Within rigid-ion Morse (force field), monoclinic LiCu3Al4O8 (space group C2) (-1.5% biaxial strain in the (010) plane) is found to have a strain-induced change in total energy of 3.802 meV/atom and an average in-plane stress (tensile positive) of -4.236 GPa.

Within GFN1-xTB (tight binding), SnSi7Ge8 (space group Cm) (+1.2% biaxial strain in the (100) plane) is found to have a directionally averaged hole effective mass (harmonic mean) of 0.182 mₑ, a strain-induced change in total energy of 3.114 meV/atom and an average in-plane stress (tensile positive) of 1.724 GPa.

rhombohedral Y2Sc4GaN7 (space group R3m) was studied in PET-OMat-S (machine-learned potential), where its modulus of rigidity (Hill average) equals 96.34 GPa, its aggregate Young's modulus Y (VRH) equals 245.3 GPa, its C11 equals 340.9 GPa, its C12 equals 118.8 GPa, its C13 equals 82.84 GPa and its C33 equals 370.2 GPa.

orthorhombic Ag7Cd (space group Cmmm) (+2% biaxial strain in the (010) plane, other dimensions held) was studied in LDA, where its DOS within ~0.2 eV of E_F equals 0.259 states/eV per atom and its average in-plane stress (tensile positive) equals 4.870 GPa.

Within PBE+D3(BJ), trigonal zirconium ditelluride (ZrTe2) (space group P-3m1) is found to have a DOS within ~0.2 eV of E_F of 0.339 states/eV per atom and an average Fermi velocity of 5.354 10⁵ m/s.

TlPbI3 (space group Pm-3m) (at 2 GPa) was studied in HSE06, where its calculated band gap equals 0.85 eV. Measurements on TlPbI3 (Cmcm) at ambient pressure find a band gap of 2.3 eV.

orthorhombic KVSO6 (space group P212121) (+5.4% shear strain between [100] and [010]) was studied in LDA, where its average distance from each atom to its closest neighbor equals 1.658 Å, its minimum distance from V to its nearest neighbors equals 1.592 Å and its maximum distance from V to its first-shell neighbors equals 1.792 Å.

rhombohedral Hg2SSe (space group R-3m) (on the lattice of Cd2SSe) was studied in PBE, where its average distance from each atom to its closest neighbor equals 2.787 Å and its mean distance between the mercury site and the 6 closest atoms equals 2.805 Å.

monoclinic HfMoO4 (space group P21) was studied in r²SCAN, where its mean distance between the molybdenum site and the 7 closest atoms equals 2.091 Å.

ZrNi2 (space group Fd-3m) was studied in PBEsol, where its V/N equals 13.6 Å³/atom. Experimentally, it has a volume of 13.84 Å³/atom (diffraction).

Within PBEsol, TiHfCN (space group R3m) is found to have a formation enthalpy of -1.47 eV/atom.

monoclinic thallium(I) carbonate (Tl2CO3) (space group C2/m) was studied in r²SCAN, where its calculated band gap equals 2.85 eV.